Benchmark for LiBeAs (P4/nmm)

Lattice constant c
- calculated, LDA: 6.069 Å
- calculated, PBE: 6.214 Å
- calculated, r²SCAN: 6.182 Å
- calculated, PBEsol: 6.155 Å
- lab: 6.219 Å (diffraction)

Density
- calculated, rev-vdW-DF2: 3.51 g/cm³
- calculated, PBE: 3.466 g/cm³
- calculated, HSE06: 3.52 g/cm³
- calculated, r²SCAN: 3.49 g/cm³
- calculated, PBEsol: 3.55 g/cm³
- calculated, r²SCAN+rVV10: 3.52 g/cm³
- calculated, r²SCANh: 3.49 g/cm³
- calculated, LDA: 3.651 g/cm³
- calculated, HSEsol: 3.57 g/cm³
- lab: 3.41 g/cm³ (ZrSiS type, single crystal)

Lattice constant a
- calculated, LDA: 3.682 Å
- calculated, PBE: 3.752 Å
- calculated, PBEsol: 3.717 Å
- calculated, r²SCAN: 3.74 Å
- lab: 3.749 Å (X-ray diffraction)

Volume
- calculated, MACE-MPA-0+D3(BJ) (machine-learned potential): 13.67 Å³/atom
- calculated, PET-OMat-S (machine-learned potential): 14.48 Å³/atom
- calculated, SevenNet-0 (machine-learned potential): 14.55 Å³/atom
- calculated, HSE06: 14.29 Å³/atom
- calculated, SevenNet-l3i5 (machine-learned potential): 14.55 Å³/atom
- calculated, rSCAN: 14.51 Å³/atom
- calculated, PBEsol: 14.17 Å³/atom
- calculated, PET-MAD-S 1.6 (machine-learned potential): 14.34 Å³/atom
- calculated, PBE: 14.51 Å³/atom
- calculated, r²SCAN: 14.42 Å³/atom
- calculated, LDA: 13.66 Å³/atom
- calculated, WC: 14.24 Å³/atom
- calculated, r²SCAN+rVV10: 14.3 Å³/atom
- calculated, rev-vdW-DF2: 14.32 Å³/atom
- lab: 14.57 Å³/atom (diffraction)